| compound | symmetry | case | observed | method | remark | result |
|---|---|---|---|---|---|---|
| wurtzite ZnTe | P63mc | - | - | bond-order (force field) | - | lowest zone-centre optic mode frequency (negative when imaginary) 58.82 cm⁻¹ |
| ZrC | Fm-3m | on the lattice of TiC | unstrained ZrC (NaCl type, Fm-3m): Debye temperature 690 K (from elastic constants); unstrained ZrC (face-centred cubic, Fm-3m): Poisson's ratio 0.2 | revPBE | - | νH 0.288; longitudinal wave velocity of the polycrystalline aggregate 10.23 km s⁻¹; speed of sound (shear waves, polycrystal) 5.586 km s⁻¹; elastic Debye temperature θD 851.7 K |
| TiO2 (anatase) | - | +2.4% biaxial strain in the (001) plane | - | Buckingham (force field) | - | ΔE vs. the undeformed cell 16.45 meV atom⁻¹; mean biaxial stress (tension positive) 9.341 GPa |
| Al5Ag3 | Amm2 | - | - | DFT-PBEsol | - | cell parameter a 2.899 angstrom; length of lattice vector b 7.977 angstrom; lattice parameter c 11.24 angstrom; theoretical density 5.858 g/cm3; mean NN distance 2.779 angstrom; shortest Al–X distance (X in the first shell) 2.757 angstrom |
| AlSc2N3 | R3 | - | - | DFT-PBEsol | - | theoretical density 3.605 g/cm3; mean NN distance 2.007 angstrom; cell parameter a 6.146 angstrom; lattice parameter c 13.43 angstrom; average Sc-site bond length (4 nearest neighbors) 2.109 angstrom |
| PtZrS2Se2 | - | 2D slab, +0.75% uniaxial strain in its plane, at right angles to a shortest lattice vector | - | revPBE | doubtful | ionization energy 5.28 eV |
| Sb2S3 | - | sheet, +1.6% uniaxial strain along a shortest lattice vector | - | HSE06@PBE | - | calculated smallest valence-to-conduction band gap at the same k-point 1.455 eV |
| spinel TiFe2O4 | Fd-3m | - | formation enthalpy -1493.8 kJ/mol (ulvöspinel, 298.15 K) | DFT (LDA) | - | formation enthalpy -2.09 eV atom⁻¹ |
| As6SSe4Te4 | - | 2D slab | - | PBEsol0 | doubtful | ionization energy 5.89 eV |
| AlB2-type MgB2 | - | - | volume 9.68 Å³/atom (diffraction) | PBEsol+D3(BJ) | - | mean atomic volume 9.2 Å3/atom |
| FeSe | Fm-3m | at 3 GPa | FeSe (P4/nmm) at ambient pressure: volume 19.68 Å³/atom (293 K, diffraction) | SevenNet-0 (machine-learned potential) | - | mean atomic volume 15.9 Å3/atom |
| ordered MgTi0.5Hf0.5O3 | R3 | on the lattice of Mg2TiGeO6 | - | DFT-PBEsol | - | lowest zone-centre optic mode frequency (negative when imaginary) 177.5 cm⁻¹; average high-frequency dielectric constant 4.366; long-wavelength refractive index n∞ averaged over polarisation directions 2.090; birefringence n∥ − n⊥ relative to the optic axis -0.197 |
| AlScInN3 | Cm | - | - | PET-OMAD-S (machine-learned potential) | - | mean atomic volume 13.2 Å3/atom |
| NiTiHf2Si4 | Pm | - | - | DFT-PBEsol | - | density of states N(E) averaged over approximately EF ± 0.2 eV 0.533 states/eV per atom |
| AlGaNP | P3m1 | - | - | SevenNet-0 (machine-learned potential) | without LO-TO splitting | highest-frequency Γ mode without LO–TO splitting 408 cm⁻¹ |
| NiPtGeSi | Pm | +1.5% uniaxial strain along [010], other dimensions held | - | DFT-PBE | - | calculated E_gap 0.00 eV |